Formula & Symmetry & Case & Functional & Result & measured \\
\hline
MgHgS2 & P-4m2 & - & HSE06 hybrid DFT & calculated band gap 2.03 eV & - \\
HfS8Zr3 & I-42m & - & DFT (PBEsol) & electron effective mass m* 0.22 m₀ & - \\
BaFCl & F-43m & - & PET-OMAD-S (machine-learned potential) & cell volume per atom 26.5 Å³/atom & BaFCl (P4/nmm): volume = 23.25 Å³/atom (diffraction) \\
In4TeSeS2 & P3m1 & - & rVV10 & lowest zone-center optical phonon frequency (negative if imaginary) 20.15 1/cm & - \\
zirconium(III) nitride & P63/mmc & started as P-3m1 & DFT (PBE) & cell volume per atom 12.3 Å³/atom & ZrN (Fm-3m): volume = 11.99 Å³/atom (diffraction) \\
B2GaN2P & P3m1 & - & PET-OMAD-S (machine-learned potential) & enthalpy of formation -0.38 eV per atom & - \\
HfSi4Ti & Amm2 & -0.5% biaxial strain in the (010) plane & DFT (PBE) & d_max from Si to its first coordination shell 2.800 Å; relative change in the (010) interplanar spacing 0.360 % & - \\
ScInN2 & R-3m & +3% uniaxial strain along [0001], other dimensions held & DFT (PBE) & average nearest-neighbor distance 2.315 Å; shortest In nearest-neighbour distance 2.361 Å; d_max from In to its first coordination shell 2.367 Å & - \\
Ge6Nb5Ta5 & Cm & - & PET-OMat-S (machine-learned potential) & enthalpy of formation -0.41 eV per atom & - \\
γ-TiAl & P4/mmm & -2% uniaxial strain along [100] & DFT (PBEsol) & near-Fermi-level density of states (DOS, window half-width ≈ 0.2 eV) 0.898 states/eV per atom; Fermi velocity averaged over the Fermi surface 3.759 10⁵ m/s; strain energy E_s 4.064 meV/atom; σ_uniaxial (tensile > 0) -3.592 GPa & - \\
Cd4SSeTe2 & Pm & -1.2% biaxial strain in the (001) plane & Stillinger-Weber (force field) & cell volume per atom 29.5 Å³/atom & - \\
EuLaO8P2 & I-4m2 & -2% biaxial strain in the (110) plane & PET-OMat-S (machine-learned potential) & strain energy E_s 5.226 meV/atom; ⟨σ_∥⟩ (tension positive) -3.051 GPa & - \\